GFN1-xTB (tight binding) predicts that trigonal CV2 (space group P-3m1) (uniaxial strain ε = +1.2% along [0001]) has an average volume per atom of 10.9 Å3/atom. As measured, unstrained CV2 (Pbcn) has a volume of 10.99 Å³/atom (diffraction).
CHGNet 0.3.0 (machine-learned potential) gives CrMoO6 (space group P4/mmm) an average volume per atom of 13.3 Å3/atom.